First-principles data

According to DFT (PBEsol), trigonal Si$_3$C$_2$Ge in P3m1 has a lowest q = 0 optical phonon frequency ν$_{opt}$ (minus sign if imaginary) of 85.72 cm⁻¹.
Measurements on bulk CdCl2 (R-3m) find a band gap of 6.4 eV (single crystal, near-normal-incidence reflectance). According to DFT (PBEsol), the (001) surface of CdCl2 in Pnnm (9.7 Å film) has a theoretical electronic band gap of 2.45 eV.
According to LAK, the (110) surface of half-Heusler ScAuSn in F-43m (6.9 Å film) (remark: doubtful: it includes the strain energy of another functional's geometry) has a γ$_{surf}$ of 1.20 J/m2.
According to DFT (PBE), the (11-20) surface of Mg2Hg2S3Se in R3m (10.5 Å film) has a VBM depth below vacuum of 5.89 eV.
At the DFT (PBE) level, a neutral Mg-on-Sn antisite in MgSnBi2 in R3m (28-atom cell) (remark: doubtful) shows a near-Fermi-level density of states (DOS, window half-width ≈ 0.4 eV) of 0.361 states/eV per atom.
According to WC, an orthorhombic CuCoGeSi(0 1 0) slab in Pmn2$_1$ (thickness t = 16.9 Å) has a vacuum work function of 4.75 eV.
According to optB88-vdW, tetragonal Ga$_2$PN in P-4m2 has a mixing energy relative to GaP and GaN in the F-43m structure of 233.8 meV per atom.
According to DFT (r2SCAN), triclinic LiNa$_7$B$_4$O$_{10}$ in P1 (remark: doubtful: it includes the strain energy of another functional's geometry) has a mixing energy relative to Na$_4$B$_2$O$_5$ and Li$_4$B$_2$O$_5$ in the C2/c structure of 12.27 meV per atom.
According to DFT (PBE), the (11-20) surface of Pb2SnS2Se in P3m1 (8.5 Å film) has a γ$_{surf}$ of 0.19 J/m2.
As measured, ZrO2 (phase not stated) has an electron affinity of 2.5 eV. According to DFT (LDA), a m-zirconium oxide(0 0 1) slab (thickness t = 7.8 Å) has an electron affinity (EA) of 3.80 eV.
Measurements on PtCo (P4/mmm) find a = 2.691, c = 3.684 Å (diffraction). Measurements on PtCo (phase not stated) find a density of 15.7 g/cm³ (X-ray density). At the DFT (PBEsol) level, L10 PtCo in P4/mmm shows a lattice parameter a of 2.656 angstrom, a c of 3.662 angstrom, a theoretical density of 16.33 g/cc, an average distance from each atom to its closest neighbor of 2.623 angstrom and a closest atom–atom distance of 2.623 angstrom.
According to optB88-vdW, tetragonal Al$_2$RhIr in P4/mmm has a near-Fermi-level density of states (DOS, window half-width ≈ 0.2 eV) of 0.275 states/eV per atom and an average v$_F$ of 4.447 10⁵ m/s.